DFT results

Crystal	Space group	System	Theory	Remark	Computed E_gap [eV]	experiment
ZnGa2GeN4	Pmm2	in the unit cell of ZnGa2SnN4	PBE0	-	2.0	unstrained ZnGa2GeN4 (alloy, P63mc): band gap 3.02 eV
Sc2MoSi5	I4mm	-	LDA	-	0.0	-
iron monoxide	P4_2/mmc	in the unit cell of CuO	HSE06	doubtful	0.5	-
Ag2CdGeTe2Se2	C2	-	evGW0@r2SCAN	-	0.6	-
RbNaTe	P4/nmm	-	GW (G0W0 from r2SCAN)	-	3.6	-
scheelite-type calcium molybdenum oxide	I4_1/a	-	r2SCANh	-	4.8	band gap 4.76 eV (single crystal, optical absorption edge)
MoRu4Co	R3	+1.6% biaxial strain in the (0001) plane	WC	-	0.0	-
Li2SrS2	P-3m1	-	evGW0@PBEsol	-	5.0	-
orthorhombic tridymite (silicon(IV) oxide)	C222_1	(100)-plane biaxial strain: +1%	HSE06	-	7.3	unstrained SiO2 (phase not stated): band gap 9.0 eV (300 K)
Ba2LaTaO6	C2/m	P = 5 GPa	r2SCAN+D3(BJ)+SOC	-	4.2	-
SnPt2S4Se2	P3m1	-	r2SCAN+D3(BJ)	-	0.8	-
germanium(II) selenide	R-3m	-	HSE06	-	0.2	GeSe (orthorhombic, Pnma): band gap 1.14 eV (single crystal)
Al5N2P2As	R3m	-3% [1-100] uniaxial strain	HSE03	-	0.0	-
LaRuGe	P4/nmm	-	HISS	-	0.0	-
ordered Hg0.5Zn0.5S0.75Se0.25	R3m	-	r2SCAN	-	0.6	-
ordered PtS0.5Se0.5	P-4m2	-2% [110] uniaxial strain	LDA	-	0.2	-
V5Pd	Cmmm	-2.25% [001] uniaxial strain	WC	-	0.0	-
TiMo2Pt2Al3	P4mm	-	WC	-	0.0	-
8H-carborundum	-	(0001)-plane biaxial strain: -0.5%	r2SCAN	-	2.1	unstrained SiC (8H, P63mc): band gap 2.86 eV (indirect, exciton gap)
Al3BN2P2	P-4m2	-	HSE06	-	1.1	-
NaPt2S3	R-3m	-	vdW-DF2	-	0.9	-
ordered InSe0.5S2.5	P1	-	HSE06+D3(BJ)	-	2.0	-
ordered Cd0.5Zn0.5Se	R3m	(0001)-plane biaxial strain: -1%	DD-RSH-CAM	-	1.9	unstrained Cd0.5Zn0.5Se (alloy, F-43m): band gap 2.1 eV (experimental value quoted from Adachi's 2009 compilation)
ZrOsGa	P-62m	-	HSE06	-	0.0	-
TaZn5	P-62m	in the unit cell of TaAu5	LDA	-	0.0	-
ZnGa2	Fm-3m	-	HSE06	-	0.0	-
SrNiTeO6	P312	+1.2% biaxial strain in the (0001) plane	r2SCAN+rVV10	-	1.6	-
rock-salt calcium monoselenide	-	-	HSE06	-	2.9	band gap 3.85 eV (NaCl structure, 2 K, indirect, X-Gamma)
rubidium tellurite	P321	(0001)-plane biaxial strain: -0.75%	HSE06	-	4.8	-
Co4Ni	Immm	under biaxial strain of +2.4% in the (100) plane, other dimensions fixed	HSE06	-	0.0	-
SrTa2Pt2	I4/mmm	-	MS2	-	0.0	-
ordered SnS0.25Se0.5Te0.25	R3m	in the unit cell of Pb4SSe2Te	HISS	-	0.6	-